First-principles data

GGA-PBEsol gives SnVZr (I4/mmm) (remark: without LO-TO splitting) a highest zone-center phonon frequency of 268 cm-1.
GGA-PBEsol predicts that BeCs4Sb2 (R-3m) (remark: without LO-TO splitting) has a highest zone-center phonon frequency of 702 cm-1.
HSE gives ScW4Zr (F-43m) (-2.25% (111) biaxial strain) (remark: without LO-TO splitting) a highest zone-center phonon frequency of 270 cm-1.
r2SCAN+D3(BJ) gives Lu5N4 (R-3m) (on the lattice of Sc5N4) (remark: without LO-TO splitting) a highest zone-center phonon frequency of 659 cm-1.
PET-OMat-S (machine-learned potential) predicts that BaGa (R-3m) (remark: without LO-TO splitting) has a highest zone-center phonon frequency of 194 cm-1.
r²SCAN gives ordered Ga0.2Al0.8N (I4/m) (+0.5% [001] uniaxial strain) (remark: without LO-TO splitting) a highest zone-center phonon frequency of 720 cm-1.
rVV10 gives Sn2Pb2S2TeSe (Pm) (-1.2% uniaxial strain along [100]) (remark: without LO-TO splitting) a highest zone-center phonon frequency of 241 cm-1.
HSE gives Cu2Sb-type manganese aluminum germanide (+2% [001] uniaxial strain) (remark: doubtful; without LO-TO splitting) a highest zone-center phonon frequency of 307 cm-1.
GGA-PBEsol gives In2Ge2S7 (C2/m) (remark: without LO-TO splitting) a highest zone-center phonon frequency of 445 cm-1.
r²SCAN predicts that AlNaSe3SnTe (P1) (at 6 GPa) (remark: without LO-TO splitting) has a highest zone-center phonon frequency of 405 cm-1.
MACE-MPA-0 (machine-learned potential) gives GaGe2Sb (I-42d) (at 1.5 GPa) (remark: without LO-TO splitting) a highest zone-center phonon frequency of 257 cm-1.
rVV10 predicts that AgAsEu4 (Cmmm) (remark: without LO-TO splitting) has a highest zone-center phonon frequency of 119 cm-1.
r²SCAN predicts that molybdenum dinitride (MoN2) (P-6m2) (-2% (0001) biaxial strain) (remark: without LO-TO splitting) has a highest zone-center phonon frequency of 1107 cm-1.
GGA-PBEsol predicts that Lu2S3 (Fddd) (on the lattice of Y2S3) (remark: without LO-TO splitting) has a highest zone-center phonon frequency of 296 cm-1. Experiment gives Lu2S3 (R-3c) a highest zone-centre phonon of 312 cm⁻¹ (doped, highest Raman peak).
HSE12s+SOC gives GaInN4Y2 (Amm2) (remark: without LO-TO splitting) a highest zone-center phonon frequency of 622 cm-1.
r²SCAN gives CaF6InV (P312) (-2.25% [0001] uniaxial strain) (remark: without LO-TO splitting) a highest zone-center phonon frequency of 501 cm-1.
GGA-PBEsol gives Zn6SeSTe4 (I222) (remark: without LO-TO splitting) a highest zone-center phonon frequency of 273 cm-1.
r²SCAN gives Cl6CsInK2 (R3) (+2% (0001) biaxial strain) (remark: without LO-TO splitting) a highest zone-center phonon frequency of 263 cm-1.
GGA-PBEsol predicts that magnesium orthosilicate (Mg2SiO4) (P-3m1) (+1% (0001) biaxial strain) (remark: without LO-TO splitting) has a highest zone-center phonon frequency of 953 cm-1. Experimentally, unstrained Mg2SiO4 (Fd-3m) has a highest zone-centre phonon of 834 cm⁻¹ (Raman).
r²SCAN gives Br2CsFSn (P21/m) (at 3 GPa) (remark: without LO-TO splitting) a highest zone-center phonon frequency of 449 cm-1.
r²SCAN predicts that Ni3RuY2 (R-3m) (remark: without LO-TO splitting) has a highest zone-center phonon frequency of 254 cm-1.
r²SCAN predicts that Hg4Se3S (Amm2) (at 1 GPa) (remark: without LO-TO splitting) has a highest zone-center phonon frequency of 244 cm-1.
MACE-MPA-0 (machine-learned potential) predicts that AsCd4P2Rb (R-3m) (remark: without LO-TO splitting) has a highest zone-center phonon frequency of 241 cm-1.
r²SCAN predicts that B2 MnNi (+1.6% [110] uniaxial strain) (remark: without LO-TO splitting) has a highest zone-center phonon frequency of 265 cm-1.
GGA-PBEsol gives Cl6Cs2HgSr (Fm-3m) (remark: without LO-TO splitting) a highest zone-center phonon frequency of 280 cm-1.
PBE0 gives InGaAl2N4 (C2/m) (remark: without LO-TO splitting) a highest zone-center phonon frequency of 719 cm-1.
GGA-PBEsol predicts that diantimony pentoxide (Sb2O5) (Fdd2) (-1% (001) biaxial strain) (remark: without LO-TO splitting) has a highest zone-center phonon frequency of 834 cm-1.
rVV10 predicts that PdS2Cl6 (P-1) (remark: without LO-TO splitting) has a highest zone-center phonon frequency of 452 cm-1.
r2SCAN+rVV10 predicts that tin sesquioxide (Sn2O3) (R-3) (+1.2% (0001) biaxial strain) (remark: without LO-TO splitting) has a highest zone-center phonon frequency of 640 cm-1.
r²SCAN gives Ta2InC (R3m) (on the lattice of Hf2InC) (remark: without LO-TO splitting) a highest zone-center phonon frequency of 558 cm-1.
MACE-MPA-0 (machine-learned potential) gives Al2GaInO6 (R3m) (remark: without LO-TO splitting) a highest zone-center phonon frequency of 664 cm-1.
PET-OMat-S (machine-learned potential) predicts that CuPdZn4 (C2/m) (remark: without LO-TO splitting) has a highest zone-center phonon frequency of 207 cm-1.